Calculated properties

- S2SeSn2Te in #156, [0001] axis strained by -1.5%, remaining dimensions unchanged: revPBE+D3(BJ) computed band gap 0.00 eV
- NiMn2S4 in Fd-3m: DFT-LDA density of states within about 0.4 eV of the Fermi level 0.613 states/eV per atom, spin polarisation near the Fermi level -19.44 %, largest spin moment on one atom 2.407 μB
- O2SnZn in #11: PBE+D3(BJ) lowest optical phonon at the zone centre (negative if imaginary) 64.58 cm⁻¹
- GeN2Zn in #187: vdW-DF-cx (remark: doubtful) density of states within about 0.2 eV of the Fermi level 0.340 states/eV per atom
- Pb3Sn2Se2Te3 in I4mm, at 6 GPa: PET-OMat-S (machine-learned potential) volume 28.9 Å³/atom
- Bi2Te3 in R-3m: PET-OMat-S+D3(BJ) (machine-learned potential) elastic constant C44 26.57 GPa, Poisson's ratio (Hill average) 0.312; vs experiment: C44 = 27.38 GPa (single crystal, 300 K, sound velocity)
- GePt4Si3 in #36: DFT (r2SCAN) (remark: doubtful: it includes the strain energy of another functional's geometry) energy of formation -0.63 eV/atom
- GaPb in #119: PET-MAD-S 1.6 (machine-learned potential) volume 26.0 Å³/atom
- Pb3Y5 in #193: PET-OMAD-S (machine-learned potential) volume 28.4 Å³/atom
- Ba2O6TiZr in #225: DFT (PBEsol) energy of formation -3.31 eV/atom
- CrIn2Tl in #136: DFT (PBE) largest spin moment on one atom 1.710 μB
- GeSi3 in #156, (10-10) plane strained biaxially by +2%, remaining dimensions unchanged: GFN1-xTB (tight binding) (remark: without LO-TO splitting) top optical phonon 416 cm-1; vs experiment: Si0.75Ge0.25 (diamond-type random alloy, Fd-3m): highest zone-centre phonon = 502 cm⁻¹ (film, 300 K, Raman scattering)